Calculated properties

[LDA] magnesium oxide(110) slab, 6.0 Å thick film: theoretical smallest direct gap = 1.828 eV [measured: bulk MgO (Fm-3m): band gap = 7.6 eV]
[PBEsol] Mg₅S₃Te₂(100) slab in I4̄m2, 6.4 Å thick film: theoretical smallest direct gap = 2.000 eV
[PBE+D4] zinc selenide(110) slab, 4.0 Å thick film: theoretical smallest direct gap = 2.446 eV [measured: bulk ZnSe (F-43m): band gap = 2.7 eV (bulk)]
[PBE] aluminum gallium nitride (AlGa₅N₆) in P31m, (101̄0) surface plane, 9.6 Å thick film: theoretical smallest direct gap = 1.897 eV
[r2SCAN] SbGaSe₂Te in R3m, two-dimensional (2D) nanosheet, 1 layer thick: theoretical smallest direct gap = 1.115 eV
[HSE06@PBE] gallium aluminum phosphide (GaAl₂P₃) in P3m1, (112̄0) surface plane, 5.8 Å thick film: theoretical smallest direct gap = 1.282 eV
[HSE06] Hf₃ZrS₄Se₄ in Pm: theoretical smallest direct gap = 1.314 eV
[PBE] LiSrSbS₃ in P2₁/c: theoretical smallest direct gap = 1.638 eV
[vdW-DF-cx] α-quartz silica in P3₂21: theoretical smallest direct gap = 5.983 eV [measured: SiO2 (P42/mnm): optical gap = 8.75 eV (single crystal, 290 K, optical absorption threshold)]
[HSE06@PBE] PbFCl-type BaFI: theoretical smallest direct gap = 4.823 eV
[r2SCAN+rVV10] epsilon-molybdenum trioxide, two-dimensional (2D) nanosheet, 3-layer: theoretical smallest direct gap = 3.152 eV [measured: MoO3 (orthorhombic alpha-MoO3, Pnma): smallest direct gap = 3.2 eV (nanostructure, diffuse reflectance spectroscopy)]
[HSE06@PBE] zinc-blende cadmium sulfide(110) slab, 4.2 Å thick film: theoretical smallest direct gap = 2.964 eV [measured: bulk CdS (sphalerite, F-43m): band gap = 2.4 eV]
[PBE0@PBE] SiGe in C2/m, (001) surface, 10.2 Å film, hydrogen-capped: theoretical smallest direct gap = 2.685 eV
[LDA] Pb2SeTe in R-3m, (11-20) surface, 8.9 Å film: theoretical smallest direct gap = 0.944 eV [measured: bulk PbSe0.5Te0.5 (alloy, Fm-3m): band gap = 0.3 eV (300 K, optical gap)]
[PBE] silicon(001) slab, 12.2 Å layer with hydrogen surface passivation: theoretical smallest direct gap = 1.119 eV [measured: bulk Si (diamond, Fd-3m): smallest direct gap = 3.4 eV (approximate)]
[revPBE+D3(BJ)] ilmenite-type magnesium metastannate: theoretical smallest direct gap = 2.964 eV